Calculated properties

Experiment gives HfN (Fm-3m) a volume of 11.53 Å³/atom (diffraction). When rocksalt HfN is calculated with DFT-LDA, the volume is 11 Å³/atom.
We ran hybrid DFT (HSE06) on tetragonal Pb₅C₃Ge₂ [I4̄m2] and found that its volume is 23 Å³/atom.
We ran DFT (PBEsol) on tetragonal AuPd₂Sn [I4̄m2] and found that its volume is 16 Å³/atom.
We ran vdW-DF3-opt2 on tetragonal ordered Zr₀.₅Ti₀.₅CuSi₂ [P4mm] and found that its volume is 15 Å³/atom.
When monoclinic Au₂HgSiS₃Te [Cm] is calculated with MACE-MPA-0 (machine-learned potential), the volume is 27 Å³/atom.
As measured, unstrained HfSiO4 (I41/amd) has a volume of 10.73 Å³/atom (diffraction). We ran PET-MAD-S 1.6 (machine-learned potential) on hafnon (HfSiO₄) (-1% uniaxial strain along [110]) and found that its volume is 11 Å³/atom.
We ran r2SCAN+SOC on rhombohedral ordered SnSi₁.₅Ge₀.₅C₂ [R3m] (at 4.5 GPa) and found that its volume is 14 Å³/atom.
We ran hybrid DFT (HSE06) on GeTe2 [P41212] and found that its volume is 35 Å³/atom.
We ran optB88-vdW on hexagonal YZrCu₂Sn₂ [P6̄m2] and found that its volume is 21 Å³/atom.
We ran DFT (PBEsol) on SrMgS2O8 [R-3] (+1.5% biaxial strain in the (0001) plane) and found that its volume is 12 Å³/atom.
When rhombohedral Ta₂V₃Cr [R3̄m] is calculated with PET-OMat-S (machine-learned potential), the volume is 15 Å³/atom.
When cubic ScAgNiSn [F4̄3m] is calculated with MS2, the volume is 17 Å³/atom.
When trigonal VHfWC₃ [P3̄m1] is calculated with PET-OMAD-S (machine-learned potential), the volume is 10 Å³/atom.
We ran BLYP on orthorhombic Ca₃MnCuO₅ [Imm2] and found that its volume is 13 Å³/atom.
We ran SOGGA11 on orthorhombic Ba₄Mg₂PtAuSn₄ [Imm2] and found that its volume is 36 Å³/atom.
We ran DFT (PBEsol) on monoclinic BaZn₂Pb₃S₆ [C2/m] and found that its volume is 23 Å³/atom.